Calculated properties

When Ge substituting for P in GaAlPAs (P3m1) (1 in 9) is calculated with DFT (PBEsol), the theoretical largest eigenvalue gap in the neighborhood of the Fermi level is 0.903 eV and the theoretical gap between the highest occupied and lowest unoccupied levels is 0.000 eV.

We ran MS1 on the point defect Hf_Y in YCuSe₂ (P2₁/c) (substitution level 1/8) and found that its theoretical largest eigenvalue gap in the neighborhood of the Fermi level is 0.936 eV and its theoretical gap between the highest occupied and lowest unoccupied levels is 0.000 eV.

When silver chromium thiophosphate (P2/c) is calculated with r2SCAN meta-GGA (remark: not the ground state), the theoretical largest eigenvalue gap in the neighborhood of the Fermi level is 1.244 eV and the theoretical gap between the highest occupied and lowest unoccupied levels is 1.244 eV. When it is measured, the optical gap is 1.32 eV (300 K, absorption onset from transmission and reflection).

We ran PBE0 on Se substituting for Te (site 3 of 6) in CdHg3Zn2Te6 (Pm) (1 in 12) and found that its theoretical largest eigenvalue gap in the neighborhood of the Fermi level is 1.253 eV and its theoretical gap between the highest occupied and lowest unoccupied levels is 1.253 eV.

When the point defect Ni_Ga (6-fold site) in beta-gallium oxide (doped with 12.5% nickel) is calculated with DFT-LDA (remark: doubtful), the theoretical largest eigenvalue gap in the neighborhood of the Fermi level is 0.212 eV. Experiment gives undoped Ga2O3 (C2/m) a band gap of 4.9 eV (direct).

We ran Hartree-Fock on a neutral Se vacancy (2-fold site) in Al2Se3 (I41md) (30-atom cell) and found that its theoretical largest eigenvalue gap in the neighborhood of the Fermi level is 6.486 eV and its theoretical gap between the highest occupied and lowest unoccupied levels is 6.486 eV. In the lab, undoped Al2Se3 (defect wurtzite, P63mc) shows a band gap of 3.1 eV (300 K).

When Na₂NiO₂ (Cmc2₁) is calculated with HSE06 hybrid DFT, the theoretical largest eigenvalue gap in the neighborhood of the Fermi level is 3.822 eV and the theoretical gap between the highest occupied and lowest unoccupied levels is 3.822 eV.

When the point defect Te_Br in a sheet of CaOBr (substitution level 1/8) is calculated with r2SCAN meta-GGA (remark: doubtful: two programs disagree under PBEsol), the theoretical largest eigenvalue gap in the neighborhood of the Fermi level is 0.800 eV.

We ran DFT (PBEsol) on the point defect I_S (site 1 of 6) in Na₂In₂SiS₆ (Cc) (substitution level 1/24) (remark: doubtful: the moment doesn't fit the electron count, so bands are partly filled on this k-mesh) and found that its theoretical largest eigenvalue gap in the neighborhood of the Fermi level is 1.823 eV and its theoretical gap between the highest occupied and lowest unoccupied levels is 0.000 eV. When undoped Na2In2SiS6 (monoclinic, Cc) is measured, the band gap is 3.27 eV.

We ran EV93 on zinc blende ZnSe (F4̄3m) and found that its theoretical largest eigenvalue gap in the neighborhood of the Fermi level is 1.982 eV and its theoretical gap between the highest occupied and lowest unoccupied levels is 1.982 eV. Experimentally, it has a band gap of 2.8 eV (bulk).

We ran evGW@r2SCAN on a neutral Sb-on-As antisite (site 2 of 3) in GaAlAsSb (P1) (36-atom cell) and found that its theoretical largest eigenvalue gap in the neighborhood of the Fermi level is 1.171 eV and its theoretical gap between the highest occupied and lowest unoccupied levels is 1.171 eV.

When MnHfAs₂O₈ (I4̄m2) is calculated with DSH (remark: not the ground state), the theoretical largest eigenvalue gap in the neighborhood of the Fermi level is 5.590 eV, the theoretical gap between the highest occupied and lowest unoccupied levels is 5.590 eV and the largest atomic spin magnetic moment is 4.559 μB.